Simulation summary

Experiment gives Si (Fd-3m) a transverse speed of sound of 5.34 km/s. Experiment gives Si (phase not stated) a Debye temperature of 645 K (low-temperature value).
Q: What does r²SCAN give for Si (elemental silicon) [C2/m]?
A: The polycrystalline transverse sound velocity is 5.151 km/s and the Debye characteristic temperature from elastic data is 615.2 K.

Task: estimate the MACE-MPA-0+D3(BJ) (machine-learned potential) result for Na2ZnSnO4 [P1].
Answer: polycrystalline transverse sound velocity 3.290 km/s and Debye characteristic temperature from elastic data 480.8 K

Q: What does GGA-PBEsol give for Zn6SeTe5 [Cm]?
A: The polycrystalline transverse sound velocity is 2.083 km/s and the Debye characteristic temperature from elastic data is 231.0 K.

Q: What does GGA-PBE give for TiAgAl [P3m1] (remark: doubtful)?
A: The polycrystalline transverse sound velocity is 2.386 km/s and the Debye characteristic temperature from elastic data is 310.9 K.

Q: What does GGA-PBEsol give for Al₅P₂As₂Sb [Imm2]?
A: The polycrystalline transverse sound velocity is 3.381 km/s and the Debye characteristic temperature from elastic data is 393.9 K.

Task: estimate the GGA-PBEsol result for NaInS2 [Pna21].
Answer: polycrystalline transverse sound velocity 1.753 km/s and Debye characteristic temperature from elastic data 196.8 K

As measured, Al (Fm-3m) has a transverse speed of sound of 3111 m/s (293 K). As measured, Al (phase not stated) has a Debye temperature of 428 K (mostly from low-temperature calorimetry).
Q: What does r²SCAN give for hcp aluminium (started as hcp)?
A: The polycrystalline transverse sound velocity is 3.274 km/s and the Debye characteristic temperature from elastic data is 435.3 K.

Task: estimate the GGA-PBE result for InLi7O4 [C2/m].
Answer: polycrystalline transverse sound velocity 2.106 km/s and Debye characteristic temperature from elastic data 299.5 K

Q: What does GGA-PBE give for SbNiO3 [R3]?
A: The polycrystalline transverse sound velocity is 2.938 km/s and the Debye characteristic temperature from elastic data is 428.7 K.

Task: estimate the GGA-PBE result for CdZnSSe [Pmm2].
Answer: polycrystalline transverse sound velocity 2.108 km/s and Debye characteristic temperature from elastic data 241.5 K

Task: estimate the GGA-PBEsol result for TaW [Cmmm].
Answer: polycrystalline transverse sound velocity 2.111 km/s and Debye characteristic temperature from elastic data 277.9 K

Task: estimate the GGA-PBE result for ordered In₀.₂Al₀.₈P [R3m].
Answer: polycrystalline transverse sound velocity 3.878 km/s and Debye characteristic temperature from elastic data 459.1 K

Q: What does GGA-PBEsol give for CaCdSi₂O₆ [C2/c]?
A: The polycrystalline transverse sound velocity is 3.074 km/s and the Debye characteristic temperature from elastic data is 445.7 K.

Q: What does GGA-PBEsol give for InGaAlN3 [P3m1]?
A: The polycrystalline transverse sound velocity is 3.780 km/s and the Debye characteristic temperature from elastic data is 542.9 K.

Q: What does GGA-PBE give for Ga₂AlP₂As [P3m1]?
A: The polycrystalline transverse sound velocity is 3.469 km/s and the Debye characteristic temperature from elastic data is 409.9 K.

Task: estimate the DFT-LDA result for ordered GaP₀.₅As₀.₅ [R3m].
Answer: polycrystalline transverse sound velocity 3.213 km/s and Debye characteristic temperature from elastic data 386.1 K

Q: What does GGA-PBEsol give for Hf2SnGeO8 [Cmmm]?
A: The polycrystalline transverse sound velocity is 3.625 km/s and the Debye characteristic temperature from elastic data is 532.0 K.

Q: What does r²SCAN give for YScO3 [P63/mmc]?
A: The polycrystalline transverse sound velocity is 4.114 km/s and the Debye characteristic temperature from elastic data is 573.6 K.

In the lab, W2C (phase not stated) shows a Debye temperature of 330 K.
Task: estimate the GGA-PBEsol result for W2C [Pnnm].
Answer: polycrystalline transverse sound velocity 3.265 km/s and Debye characteristic temperature from elastic data 469.4 K

Q: What does GGA-PBE give for KNaH₂S₂ [Pm]?
A: The polycrystalline transverse sound velocity is 1.825 km/s and the Debye characteristic temperature from elastic data is 216.5 K.

Q: What does SevenNet-l3i5 (machine-learned potential) give for ordered Zr₀.₂₅Ti₀.₇₅Si [Pmc2₁] (Pmc21 order with 40% unlike pairs)?
A: The polycrystalline transverse sound velocity is 4.182 km/s and the Debye characteristic temperature from elastic data is 553.2 K.

Q: What does DFT-LDA give for Sr₂ZrSnO₆ [C2/m]?
A: The polycrystalline transverse sound velocity is 3.496 km/s and the Debye characteristic temperature from elastic data is 491.8 K.

Task: estimate the GGA-PBE result for HfSnSi₂O₈ [Immm].
Answer: polycrystalline transverse sound velocity 4.366 km/s and Debye characteristic temperature from elastic data 664.8 K

Q: What does PBEsol+D3(BJ) give for Al₃P₂As [P3m1]?
A: The polycrystalline transverse sound velocity is 3.867 km/s and the Debye characteristic temperature from elastic data is 466.7 K.

Task: estimate the GGA-PBEsol result for IrAl₃ [P-6m2].
Answer: polycrystalline transverse sound velocity 2.167 km/s and Debye characteristic temperature from elastic data 293.7 K

Q: What does GGA-PBE give for GeHfO4 [Cmmm]?
A: The polycrystalline transverse sound velocity is 3.773 km/s and the Debye characteristic temperature from elastic data is 558.0 K.

Task: estimate the PET-MAD-S 1.6 (machine-learned potential) result for SnGe [F-43m].
Answer: polycrystalline transverse sound velocity 1.938 km/s and Debye characteristic temperature from elastic data 210.0 K

Task: estimate the GGA-PBE result for ordered Mg₀.₂₅Zn₀.₇₅Se [Pmm2].
Answer: polycrystalline transverse sound velocity 2.276 km/s and Debye characteristic temperature from elastic data 261.0 K

Measurements on Cu (Fm-3m) find a transverse speed of sound of 2.26 km/s (293 K, isotropic solid) and a Debye temperature of 342 K (fcc, 0 K, calorimetric).
Task: estimate the PBE+D3(BJ) result for fcc copper.
Answer: polycrystalline transverse sound velocity 2.578 km/s and Debye characteristic temperature from elastic data 383.4 K

Q: What does DFT-LDA give for VWSi₂ [Pmmm]?
A: The polycrystalline transverse sound velocity is 3.237 km/s and the Debye characteristic temperature from elastic data is 455.6 K.

Q: What does GGA-PBE give for Cd₄Hg₂S₅Te [P3m1] (remark: doubtful: the k-mesh, or the interpolation on it, may be too coarse)?
A: The polycrystalline transverse sound velocity is 1.519 km/s and the Debye characteristic temperature from elastic data is 168.4 K.

Experiment gives AlN (P63mc) a transverse speed of sound of 6.4 km/s (from the single-crystal elastic constants). Experiment gives AlN (wurtzite, P63mc) a Debye temperature of 1150 K.
Task: estimate the r²SCAN result for AlN (aluminium nitride) [P6₃/mmc] (started as NiAs type).
Answer: polycrystalline transverse sound velocity 6.952 km/s and Debye characteristic temperature from elastic data 1122 K